Computed values

According to DFT (r2SCAN), sodium aluminum tantalum nitride (NaAl2TaN4) (space group R-3m, #166) has a density ρ of 5.71 g/cm^3, a formation energy with respect to competing phases of 123 meV/atom and an energy of cohesion of 5.67 eV/atom.
According to an independent-particle absorption spectrum (r2SCAN+rVV10, shifted to HSE06's gap), sodium mercury indium oxide (NaHg2InO4) (space group C2/m, #12) has a double refraction for 589 nm light of 0.365, a RI at 589 nm of 2.20 and a calculated energy of the absorption threshold above the fundamental gap of 0.46 eV.
According to DFT (r2SCAN), calcium magnesium silicide (CaMgSi) (space group F-43m, #216) has an electronic part of the relative permittivity at the r²SCAN level of 10.94.
At the DFT (r2SCAN) level, fluorite-type PtGa2 (space group Fm-3m) shows a density ρ of 10.63 g/cm^3, a formation energy with respect to competing phases of -44 meV/atom, an energy of cohesion of 4.42 eV/atom and a D(EF) of 0.36 per eV per atom.
At the HSE06 with spin-orbit coupling level, rutile PtO2 shows a HSE06+SOC band gap of 0.71 eV, an E_inv (HSE06, negative for inverted bands) of 0.71 eV and a HSE06 topological band gap of 0.00 eV.
At the DFT (r2SCAN) level, strontium platinum phosphide (SrPt3P) (space group P4/nmm, #129) shows an integrated solar absorptance A_sol of an optically flat surface of 45 %, a plasmonic figure of merit −ε′/ε″ at 532 nm of 0.13, an optical reflectivity at a wavelength of 532 nm of 57 %, a light transmittance τv of a layer of thickness 10 nm under daylight illumination of 21 %, a difference in reflectivity between polarization directions at a wavelength of 532 nm of 8 points and a principal plasma energy ratio ħω_p,mid/ħω_p,max of 0.86.
At the r2SCAN+D4 level, ScSeBr (space group Pmmn) shows an electron DOS mass of 3.44 m0, a minimum energy separation to the next conduction band for states near the CBM of 0.00 eV, a smallest principal value of the conduction-band effective mass tensor of 1.10 m0, a m*e along the heaviest axis of 2.62 m0, an energy of the next band above the CBM at the same k-point, relative to the CBM of 0.00 eV and a m*_DOS,h of 1.21 m0.
According to DFT (r2SCAN), niobium rhodium boride (NbRh2B2) (space group P4/mbm, #127) has a net magnetization of 0.00 μ_B/atom.
At the DFT (LDA) level, 1T-PdSe2 (space group P-3m1) shows a volume of 18.7 Å^3/atom. When PdSe2 (Pbca) is measured, the volume is 21.20 Å³/atom (diffraction).
At the DFT (r2SCAN) level, LiAlF4 (space group P4/mmm) (remark: without LO-TO splitting) shows a highest-frequency Γ mode without LO–TO splitting of 888 cm-1.
At the DFT (r2SCAN) level, TiNbPS (space group P3m1, #156) shows a heat of formation of -1.31 eV/atom.
At the DFT (r2SCAN) level, HgGaSe (space group P3m1) shows a calculated bandgap of 1.66 eV.